First-principles data

Formula; Space group; Method; Result; observed
AlPtPdLa; R3m, #160; r2SCAN; "mean Bader atomic volume of lanthanum 21.8 Å3; mean Bader atomic volume of palladium 24.1 Å3; mean Bader atomic volume of platinum 28.7 Å3; mean Bader atomic volume of aluminum 8.8 Å3"; -
Cr3MnTl3Se8; R-3m, #166; r2SCAN; theoretical band gap including spin-orbit coupling 0.00 eV; -
Al2InCsBr8; R-3, #148; HSE06; theoretical E_gap 4.40 eV; -
CuFe2As2O10H2; P-1, #2; r²SCAN+U shifted to the HSE06 gap; "direct absorption edge (α = 1 μm⁻¹) 4.31 eV; theoretical onset energy in excess of the band gap E_g 0.41 eV; direct absorption edge (α = 10 μm⁻¹) 4.42 eV; absorption coefficient at 589 nm from direct transitions 0.00 per μm; ideal solar conversion efficiency of a 0.5 micron thick PV cell without phonon-assisted absorption 0.0 %"; -
ordered Mg7Sn0.5Si0.5; P-6m2, #187; r2SCAN; "reflectance at a wavelength of 450 nm 85 %; reflectance at a wavelength of 550 nm 85 %; reflectance at a wavelength of 633 nm 85 %; reflectance at a wavelength of 650 nm 85 %"; -
Ti3Nd2BaO10; Cmcm, #63; r2SCAN; V/N 13.1 A^3/atom; Ti3Nd2BaO10 (P21/m): volume = 12.99 Å³/atom (diffraction)
PdBiBa2O6; C2/m, #12; r²SCAN shifted to the HSE06 gap; "refractive index extrapolated to infinite wavelength 2.46; electronic contribution to the dielectric constant 6.03; refractive index at 589 nm 2.45; Δn (long-wavelength limit) 0.511; birefringence Δn at 589 nm 1.333; direct absorption edge (α = 1 μm⁻¹) 1.70 eV"; -
Cd2Na2O3; P21/c, #14; r2SCAN; "effective mass of electrons along the crystallographic b axis 0.21 m₀; m_e* (5° from [100]) 0.26 m₀; electron effective mass at 5° from c* 0.29 m₀"; -